Simulation summary

InGaAl8As10 [Cm], -1% biaxial strain in the (100) plane; HSE06@PBE; theoretical smallest direct gap 1.954 eV
monoclinic HfSSe [P2_1/m], uniaxial strain ε = -1.6% along [001]; GW (G0W0@PBE); theoretical smallest direct gap 1.380 eV
tetragonal Hf2GeTiO8 [P-42m]; LDA; theoretical smallest direct gap 2.746 eV
hexagonal Sc2YAlO6 [P-6m2]; PBE0; theoretical smallest direct gap 5.888 eV
h-BN, biaxially strained by -4.5% in the (0001) plane; GW (G0W0@PBE); theoretical smallest direct gap 5.622 eV [experiment: BN (hexagonal (h-BN), P63/mmc): smallest direct gap = 6.4 eV (film, 300 K, photocurrent spectroscopy)]
GaAl4PAs4 [R3m], -1% biaxial strain in the (0001) plane; BLYP; theoretical smallest direct gap 1.448 eV
SrCaTi2O6 [I-42m]; PBEsol; theoretical smallest direct gap 2.208 eV
InS, 2D sheet; r2SCAN; theoretical smallest direct gap 2.285 eV